Simulation summary

Ti5VCo4 (space group P4/mmm, No. 123) by r²SCAN → volume 14 Å³ per atom
Ta2Mo2C3 (space group C2/m) by r²SCAN → volume 12 Å³ per atom
TaAu (space group P4/mmm, No. 123) by r²SCAN → volume 17 Å³ per atom
HgInAlSe4 (space group I-4, No. 82) by r2SCAN+rVV10 → volume 27 Å³ per atom
Zr2AuIn (space group P4/mmm, No. 123) by r²SCAN → volume 21 Å³ per atom
Th2GeI2 (space group R-3m) by rVV10 → volume 36 Å³ per atom
Ba4TbO(BO3)3 (space group Cm, No. 8) by r²SCAN → volume 16 Å³ per atom
Ta2WSn (space group P42/mmc, No. 131) by r²SCAN → volume 18 Å³ per atom
Be2Si2SbP3 (space group C2, No. 5) by r²SCAN → volume 18 Å³ per atom
Dy13Tl2 (space group C2/m, No. 12) by r²SCAN → volume 30 Å³ per atom
CeRh3B (space group Pm-3m) by r2SCAN+rVV10 → volume 15 Å³ per atom; vs lab value: volume 14.56 Å³/atom (diffraction)
HfMnGe2 (space group Pbam, No. 55) by r²SCAN → volume 16 Å³ per atom